Simulation summary

Q: What does PET-MAD-S 1.6 (machine-learned potential) give for rhombohedral AlCaGePd (R3m, No. 160) (remark: without LO-TO splitting)?
A: The highest phonon wavenumber at q = 0 (without LO–TO splitting) is 336 cm⁻¹.

Q: What does LDA give for rhombohedral GeNTi2 (R-3m, No. 166)?
A: The density of states within about 0.2 eV of the Fermi energy is 0.650 states/eV per atom and the average band velocity magnitude at EF is 3.888 10⁵ m/s.

Q: What does r²SCAN give for monoclinic Fe3Mn3Ni4Pt2 (P2/m, No. 10)?
A: The density of states within about 0.4 eV of the Fermi energy is 0.571 states/eV per atom, the spin polarisation near the Fermi level is -46.02 % and the maximum spin magnetic moment on a single atom is 3.690 μ_B.

Task: estimate the PBEsol result for Cr2Pd3Pt3 (Fmmm) (spins alternating (001) planes).
Answer: volume 14 Å3/atom

Q: What does BEEF-vdW give for tetragonal AgBa2Cu4Sb3 (P-4m2, No. 115) (remark: doubtful)?
A: The density of states within about 0.2 eV of the Fermi energy is 0.296 states/eV per atom.

Q: What does LAK give for tetragonal AlHgZr2 (P4/mmm, No. 123)?
A: The density of states within about 0.2 eV of the Fermi energy is 0.683 states/eV per atom and the average band velocity magnitude at EF is 4.267 10⁵ m/s.

Q: What does r²SCAN give for B19 PdTi (Pmma, No. 51) (+1% [001] uniaxial strain)?
A: The volume is 16 Å3/atom.
In experiments on unstrained PdTi (Pm-3m), the volume is 16.08 Å³/atom (diffraction).

Q: What does HISS give for Ba2MnTeO6 (P4/mmm) (P4/mmm order with 33% unlike pairs)?
A: The density of states within about 0.4 eV of the Fermi energy is 0.082 states/eV per atom, the spin polarisation near the Fermi level is 35.12 % and the maximum spin magnetic moment on a single atom is 3.864 μ_B.
In experiments on Ba2MnTeO6 (Fm-3m), the ordered moment is 4.34 μB (for Mn, 2.1 K, neutron powder diffraction).

Q: What does WC give for tetragonal ordered NiNbSi1.5Ge0.5 (P4mm, No. 99)?
A: The density of states within about 0.2 eV of the Fermi energy is 0.648 states/eV per atom.

Task: estimate the r²SCAN result for orthorhombic AsHgP (I2_12_12_1, No. 24).
Answer: density of states within about 0.2 eV of the Fermi energy 0.088 states/eV per atom

Task: estimate the LDA result for monoclinic PSbTe3 (C2/m, No. 12) (remark: doubtful: it includes the strain energy of another functional's geometry).
Answer: heat of formation 0.1 eV per atom

Task: estimate the mBEEF result for trigonal Co5Ge2Ni2Si2 (P3m1, No. 156).
Answer: magnetic moment per atom 0.3 μB/atom

Task: estimate the rev-vdW-DF2 result for monoclinic ordered SnSe0.5Te0.5 (Cm, No. 8) (+1% strain along the [100] axis, no transverse cell relaxation) (remark: doubtful: the gap is so narrow that the bands may be inverted).
Answer: hole effective mass (harmonic mean over directions) 0.141 m₀

Task: estimate the HSE06+D3 result for monoclinic O3PbRu (P2_1/m, No. 11).
Answer: calculated Eg (direct) 1.258 eV and hole effective mass (harmonic mean over directions) 0.730 m₀

Q: What does PBEsol give for rhombohedral Al2Co2Ni (R3m, No. 160)?
A: The bulk modulus B is 183 GPa.

Task: estimate the WC result for monoclinic Ag5Au2 (C2/m, No. 12) (-1% equibiaxial strain in (100)).
Answer: density of states within about 0.2 eV of the Fermi energy 0.267 states/eV per atom